Simulation summary

Hf5 Sn3 (#193)
functional: OFR2
unit-cell parameter a: 8.359 Å
lattice constant c: 5.662 Å
experiment: a = 8.391, c = 5.823 Å (diffraction)

Cu3Au-type Pd3Pb
functional: r2SCAN+D3
unit-cell parameter a: 4.045 Å
experiment: a = 4.021 Å (Cu3Au type, alloy in Pd3Pb + Pd3Pb2 two-phase field, X-ray diffraction)

cubic zinc sulfide
functional: MS2
unit-cell parameter a: 5.381 Å
experiment: a = 5.41 Å (cubic, 300 K)

B3 Cr5 (#140)
functional: vdW-DF2
atomic volume: 10 Å3/atom
experiment: volume 9.18 Å³/atom (diffraction)

CsErZnSe3 (Cmcm)
functional: r2SCAN+rVV10
atomic volume: 29 Å3/atom
experiment: volume 29.45 Å³/atom (153 K, diffraction)

sodium trihydrogen selenite (#14)
functional: optB86b-vdW
unit-cell parameter a: 5.766 Å
b-axis lattice constant: 4.770 Å
lattice constant c: 11.608 Å
β: 118.59 °

cubic strontium titanate
functional: GGA-PBEsol
unit-cell parameter a: 3.891 Å
experiment: a = 3.91 Å (single crystal, 298 K, (110)-oriented substrate, X-ray diffraction)

delta-NbNi3
functional: OFR2
unit-cell parameter a: 4.201 Å
b-axis lattice constant: 5.054 Å
lattice constant c: 4.501 Å
experiment: a = 4.26, b = 5.116, c = 4.565 Å (diffraction, on the paper's own axes)

Ba2 In2 Se5 (#61), after r2SCAN+rVV10 structural relaxation
functional: G0W0 from r2SCAN, plus r2SCAN's shift by spin-orbit coupling
calculated smallest direct gap: 2.76 eV

orthorhombic zinc germanium nitride (#33)
functional: PBE+D3
unit-cell parameter a: 5.467 Å
b-axis lattice constant: 6.441 Å
lattice constant c: 5.210 Å
experiment: a = 5.467, b = 6.446, c = 5.191 Å (powder XRD, on the paper's own axes)

SrMgSnSe4 (Fdd2)
functional: optB86b-vdW
atomic volume: 29 Å3/atom
experiment: volume 28.47 Å³/atom (293 K, diffraction)

NaFeO2 (Pna21)
functional: optB86b-vdW
calculated smallest direct gap: 1.59 eV

aluminum arsenide
functional: HSE06+D3
static ε_r: 10
experiment: static permittivity 10 (zincblende, low frequency)

defect chalcopyrite mercury thiogallate (#82)
functional: HSE
calculated band-gap energy: 2.7 eV
experiment: band gap 2.84 eV

rocksalt barium selenide
functional: r2SCAN-L
atomic volume: 36 Å3/atom
experiment: volume 35.94 Å³/atom (diffraction)

vanadium(III) oxychloride (#59)
functional: PBE+U
ΔH_f: -2.1 eV/atom
experiment: formation enthalpy -607 kJ/mol (298.15 K)